Compound; Symmetry; System; Method; Remark; Result; expt.
RaCrF6; R-3m, rhombohedral; on the lattice of RaMoF6; DFT (r2SCAN); -; "electronic density of states near the Fermi level (within about 0.2 eV) 0.667 states/eV per atom; degree of spin polarisation around E_F 100 %; max. atomic spin moment m_s 2.020 μ_B"; -
TiNi2Pt; P4/mmm, tetragonal; -1.5% biaxial strain in the (001) plane; DFT-PBEsol; doubtful: the average over energy may be far from the value at the Fermi level itself, and can even change the other way; electronic density of states near the Fermi level (within about 0.2 eV) 0.262 states/eV per atom; -
Co8Ag; I4/mmm, tetragonal; -; DFT (r2SCAN); -; "electronic density of states near the Fermi level (within about 0.2 eV) 0.656 states/eV per atom; degree of spin polarisation around E_F -61.55 %; max. atomic spin moment m_s 1.854 μ_B"; -
VWAl; P3m1, trigonal; -; DFT-PBEsol; -; "electronic density of states near the Fermi level (within about 0.2 eV) 0.474 states/eV per atom; average Fermi velocity 3.847 10⁵ m/s"; -
TiRu2Ni3Al4; P4mm; -; WC; -; electronic density of states near the Fermi level (within about 0.2 eV) 0.473 states/eV per atom; -
ordered Hf0.5Ti0.5Br3; P-31m, trigonal; +4.5% biaxial strain in the (11-20) plane; DFT-PBEsol; -; "electronic density of states near the Fermi level (within about 0.2 eV) 0.779 states/eV per atom; degree of spin polarisation around E_F 83.29 %"; -
Hf4N3; R-3m, rhombohedral; +1.5% biaxial strain in the (0001) plane; DFT (r2SCAN); -; "electronic density of states near the Fermi level (within about 0.2 eV) 0.301 states/eV per atom; elastic strain energy 8.759 meV atom⁻¹; average in-plane stress (tensile positive) 7.223 GPa"; -
SnVMoS6; P3m1; at 2 GPa; rev-vdW-DF2; -; "electronic density of states near the Fermi level (within about 0.2 eV) 0.325 states/eV per atom; degree of spin polarisation around E_F 27.41 %; max. atomic spin moment m_s 1.005 μ_B"; -
RaSr2PdO5; Immm, orthorhombic; +1.6% uniaxial strain along [010], other dimensions held; DFT (r2SCAN); -; "electronic density of states near the Fermi level (within about 0.2 eV) 0.228 states/eV per atom; elastic strain energy 2.196 meV atom⁻¹; uniaxial normal stress (compression negative) 3.013 GPa"; -
AuSe2Br6; P-1, triclinic; at 3 GPa; MS-B86bl; -; electronic density of states near the Fermi level (within about 0.2 eV) 0.299 states/eV per atom; -
BaLuCuFeO5; P4mm; -0.75% uniaxial strain along [110]; DFT-PBEsol; not the ground state; "electronic density of states near the Fermi level (within about 0.2 eV) 0.260 states/eV per atom; degree of spin polarisation around E_F -18.02 %; max. atomic spin moment m_s 3.406 μ_B; elastic strain energy 0.618 meV atom⁻¹; uniaxial normal stress (compression negative) -2.111 GPa"; -
ordered LaNiSn0.5Si0.5As; P4mm, tetragonal; +0.5% biaxial strain in the (001) plane; DFT-PBEsol; -; "electronic density of states near the Fermi level (within about 0.2 eV) 0.627 states/eV per atom; elastic strain energy 0.487 meV atom⁻¹; average in-plane stress (tensile positive) 0.753 GPa"; -
rock-salt indium arsenide; -; -; DFT (r2SCAN); -; "electronic density of states near the Fermi level (within about 0.2 eV) 0.543 states/eV per atom; average Fermi velocity 7.956 10⁵ m/s; G_Hill 32.98 GPa; E_VRH 85.88 GPa; C12 33.87 GPa; C44 22.27 GPa"; InAs (F-43m): shear modulus 29.5 GPa (isotropic average of measured elastic constants), Young's modulus 76 GPa (polycrystal)
Mg2PtPd3; Cmmm, orthorhombic; +2.25% biaxial strain in the (001) plane; mBEEF; -; electronic density of states near the Fermi level (within about 0.2 eV) 0.416 states/eV per atom; -
Ca2PdZn2; Immm; -; DFT (LDA); -; electronic density of states near the Fermi level (within about 0.2 eV) 0.573 states/eV per atom; -
Co2Ag2Ru; I4mm; -; hybrid DFT (HSE06); -; "electronic density of states near the Fermi level (within about 0.2 eV) 0.262 states/eV per atom; degree of spin polarisation around E_F -9.76 %; max. atomic spin moment m_s 2.106 μ_B"; -